DFT results

CdIn2GeO6 in P-6m2, hexagonal, at 10 GPa by r2SCAN+rVV10 => computed band gap 0.00 eV
TaW3Si8 in C2/m, monoclinic, +3% uniaxial strain along [100], other dimensions held by PET-MAD-S 1.6 (machine-learned potential) => energy relative to the unstrained cell 16.04 meV/atom, uniaxial stress, positive in tension 12.39 GPa
SnCSi2O8 in Pm by PBEsol => formation energy -1.66 eV/atom
MnGe4Se2Te3 in I4mm, tetragonal, -1% uniaxial strain along [001] by PBE (remark: doubtful) => magnetic moment 0.49 μB/atom
Sb2Se2Te in R-3m, +1% biaxial strain in the (0001) plane by PBE+D3(BJ) (remark: without LO-TO splitting) => highest zone-center phonon 188 cm-1
HfZrGe2O8 in I-4, tetragonal, +3% biaxial strain in the (001) plane, other dimensions held by PBE => mean distance to the nearest neighbour 1.888 Å, shortest distance from Hf to its first shell of neighbours 2.190 Å, longest distance from Hf to its first shell of neighbours 2.305 Å
ZnSnO2 in P4mm, tetragonal, at 6 GPa by PBE+D2 => computed band gap 0.69 eV
germanium telluride (GeTe), 2D slab, -0.5% biaxial strain in its plane by PBEsol => ionization potential 3.98 eV
HgCdSTe in R3m, rhombohedral by LDA => volume 27.8 Å³/atom
Zr4C3N in Pm-3m, cubic by PBEsol => volume 12.5 Å³/atom
WTaSi in Cmcm, orthorhombic by MACE-MPA-0 (machine-learned potential) (remark: doubtful: it relaxed to a cell whose proportions differ from the given one's by over 8%) => volume 15.4 Å³/atom
HfTiV2O8 in C222, orthorhombic, on the lattice of HfTiZr2O8 by r2SCAN => largest spin moment on one atom 0.956 μB
HfTi3AlN3 in P-6m2, hexagonal by r2SCAN => formation energy -1.65 eV/atom
RbCuAlN2 in P-4m2, tetragonal, -1% biaxial strain in the (001) plane by MACE-MPA-0 (machine-learned potential) => volume 16.7 Å³/atom
sodium chloride (NaCl) in P63mc, hexagonal, on the lattice of AgCl by LDA => computed smallest direct gap 4.984 eV [observed: unstrained NaCl (Fm-3m): band gap = 8.5 eV]
B2 FeCo in Pm-3m by PBE => density of states within about 0.2 eV of the Fermi level 0.719 states/eV per atom, mean Fermi velocity 3.431 10⁵ m/s, spin polarisation near the Fermi level -61.63 %, largest spin moment on one atom 2.769 μB [observed: ordered moment = 2.9 μB (for Fe, ordered alloy, neutron diffraction and magnetometer)]
Ge2BiSbTe5 in Cm, +1% biaxial strain in the (010) plane by CHGNet 0.3.0 (machine-learned potential) => volume 32.6 Å³/atom
BaSrMgReO6 in F-43m, cubic by r2SCAN => magnetic moment 0.10 μB/atom
YSc4In2N7 in Cm by MACE-MPA-0+D3(BJ) (machine-learned potential) => volume 12.1 Å³/atom
WVN2 in P3m1, trigonal by LAK => density of states at the Fermi level 0.328 states/eV per atom
IrSn2 in Fm-3m, cubic by r2SCAN => bulk modulus 129 GPa
Pb9TiO11 in P4, -2.25% biaxial strain in the (001) plane by PBE+D3(BJ) => strain normal to the (001) plane 5.877 %
bismuth (Bi) in P63/mmc, hexagonal by LDA => volume 30.4 Å³/atom [observed: Bi (R-3m): volume = 35.38 Å³/atom (diffraction)]
MgSbSe3 in R-3 by PET-OMAD-S+D3(BJ) (machine-learned potential) => formation energy -0.44 eV/atom